Simulation summary

At the LAK level, KNa4I5 (Immm) shows a mean electron mass of 0.30 m_e.

At the DFT-r2SCAN level, ordered W1.5Mo0.5CuAl5 (P4/mmm, #123) ((001)-plane biaxial strain: +0.5%) shows a volume of 14.6 Å³/atom.

According to DFT (LDA), the Ca-Rh-Ag compound Ca4RhAg3 (R-3m, #166) (remark: doubtful: it includes the strain energy of another functional's geometry) has an energy of formation of -0.30 eV/atom.

At the rVV10 level, the Fe-Rh-Zn-Sn compound FeRh4ZnSn2 (P4/mmm, #123) (remark: not the ground state) shows an elastic constant C13 of 150.4 GPa, an elastic constant C33 of 202.6 GPa, an elastic constant C44 of 76.77 GPa, a largest spin moment on one atom of 3.134 μB, a magnetocrystalline anisotropy (positive for an easy axis) of -0.062 meV/atom and a magnetocrystalline anisotropy per volume (positive for an easy axis) of -0.636 MJ/m³.

According to DFT-HSE06, hafnium zirconium oxide (HfZr5O6) (P-62m, #189) has a shear modulus (Hill average) of 136.7 GPa, a Young's modulus (Hill average) of 339.1 GPa, an elastic constant C11 of 384.5 GPa, an elastic constant C12 of 110.4 GPa, an elastic constant C13 of 142.3 GPa and an elastic constant C33 of 400.4 GPa.

At the DFT-r2SCAN level, W2TiS6 (P-6m2) shows a density of states within about 0.2 eV of the Fermi level of 0.177 states/eV per atom.

According to DFT-HSE06, the Ta-Fe-Cu compound Ta5Fe4Cu (P4/mmm, #123) (lattice fixed to that of Hf5Fe4Cu) has a density of states within about 0.2 eV of the Fermi level of 0.544 states/eV per atom, a spin polarisation near the Fermi level of 13.61 % and a largest spin moment on one atom of 2.711 μB.

At the WC level, Al2GeSe (I-42d, #122) shows a calculated smallest direct gap of 1.304 eV.

According to DFT-r2SCAN, the Rh-Sn compound Rh7Sn3 (C2/m, #12) (under 3 GPa) has a volume of 15.3 Å³/atom.

At the DFT-PBEsol level, Sb2O3 (Pccn) (-2.25% uniaxial strain along [001], other dimensions held) (remark: without LO-TO splitting) shows a top optical phonon of 655 cm-1. In the lab, unstrained Sb2O3 (Pccn) shows a highest zone-centre phonon of 683.3 cm⁻¹ (powder, Raman).

At the DD-r2SCANH level, KCN (potassium cyanide) (Cc, #9) (under 0.5 GPa) shows a calculated smallest direct gap of 10.16 eV.

According to DFT-r2SCAN, NaKMg2BiSb (Aem2, #39) has a volume of 30.7 Å³/atom.

At the DFT-r2SCAN level, the Rb-Na-Bi compound RbNa2Bi (Pmmn, #59) shows an elastic Debye temperature of 133.2 K.

According to rev-vdW-DF2, CrSI (Pmmn, #59) has a largest spin moment on one atom of 2.882 μB, a magnetocrystalline anisotropy (positive for an easy axis) of -0.028 meV/atom, a magnetocrystalline anisotropy per volume (positive for an easy axis) of -0.178 MJ/m³ and an orbital moment of the most magnetic element of 0.009 μB.

At the DFT-r2SCAN level, scandium platinum germanide (ScPt3Ge) (P4mm, #99) (lattice fixed to that of YPt3Ge) shows a bulk modulus of 122 GPa.

According to SevenNet-0 (machine-learned potential), the Nb-Pt compound NbPt (P2/m, #10) ([001], [010] shear strain component = +2.25%) has an energy relative to the unstrained cell of 1.300 meV/atom and a shear stress of 1.111 GPa.

According to MGGAC, the Au-Cu-In compound Au2CuIn (P4/mmm, #123) (lattice fixed to that of Ni2CuIn) has a density of states within about 0.2 eV of the Fermi level of 0.228 states/eV per atom.

At the DFT-HSE06 level, iron indium nitride (Fe7InN2) (Fm-3m, #225) (remark: doubtful) shows an energy of formation of 0.05 eV/atom.

At the DFT-r2SCAN level, the Nb-W-Mo compound NbW2Mo4 (C2/m, #12) (-1.6% uniaxial strain parallel to [001]) shows a longest distance from Mo to its first shell of neighbours of 2.810 Å and a mean transverse strain of 0.511 %.

At the DFT-PBEsol level, zinc tin hafnium oxide (Zn2SnHfO6) (R3, #146) shows a calculated smallest direct gap of 2.661 eV.

At the DFT-PBEsol level, Hg2Mg2SSe3 (P3m1) (remark: doubtful: the gap is so narrow that the bands may be inverted) shows a hole mass (harmonic mean over directions) of 0.140 m_e.

At the PBEsol+D3(BJ) level, As2O2Se (I4/mmm, #139) (remark: doubtful: it includes the strain energy of another functional's geometry) shows an energy of formation of -0.59 eV/atom.

At the r2SCAN+rVV10 level, Zr2HfS2Se4 (P3m1) shows an onset of strong absorption (10 per μm) of 1.657 eV, a reflectance at 589 nm of 42.40 %, a refractive index at 589 nm of 3.919, an extinction coefficient at 589 nm of 1.737, a refractive index at 193 nm of 1.865 and an extinction coefficient at 193 nm of 2.119.

At the DFT-HSE06 level, cadmium lead selenide (CdPb4Se5) (I4/mmm, #139) ((110)-plane biaxial strain: -1%) shows a calculated smallest direct gap of 1.012 eV, a hole mass (harmonic mean over directions) of 0.227 m_e, an energy relative to the unstrained cell of 2.275 meV/atom and a mean in-plane stress, positive in tension of -1.327 GPa.

According to DFT-r2SCAN, Ag2PdO2 (Immm) has a longest distance from Ag to its first shell of neighbours of 2.279 Å.

According to DFT-PBEsol, Li4CoN2 (Immm) has a density of states within about 0.2 eV of the Fermi level of 0.381 states/eV per atom, a spin polarisation near the Fermi level of 54.16 %, a shear modulus (Hill average) of 28.50 GPa, a Young's modulus (Hill average) of 72.35 GPa, a Poisson's ratio (Hill average) of 0.269 and a longitudinal speed of sound in a polycrystal of 6.246 km/s.

At the rVV10 level, barium strontium lead fluoride (BaSrPbF6) (Imm2, #44) (+2% uniaxial strain parallel to [100]) shows a calculated band gap of 4.69 eV.

According to DFT-HSE06, CaNi4In2Sn (R-3m) has a density of states within about 0.2 eV of the Fermi level of 0.373 states/eV per atom.

According to vdW-DF3-opt1, lanthanum copper germanide (LaCuGe) (P-6m2, #187) ((0001)-plane biaxial strain: +1.5%) has a density of states within about 0.2 eV of the Fermi level of 0.617 states/eV per atom, a mean Fermi velocity of 2.834 10⁵ m/s, an energy relative to the unstrained cell of 4.738 meV/atom and a mean in-plane stress, positive in tension of 2.662 GPa.

According to DFT-PBEsol, the Hf-Sc-Ir compound HfScIr2 (P4/mmm, #123) has a volume of 16.8 Å³/atom.

At the DFT-r2SCAN level, UFeGa5 (P4/mmm) (+2% uniaxial strain along [110]) (remark: doubtful: the run may have ended in a false, metastable or unconverged electronic or spin state) shows a net moment of 0.16 μB/atom.

At the PET-OMat-S (machine-learned potential) level, the Y-Ag-Zn-Ga compound Y4Ag2ZnGa (R-3m, #166) shows a lowest optical phonon at the zone centre (negative if imaginary) of 54.56 cm⁻¹.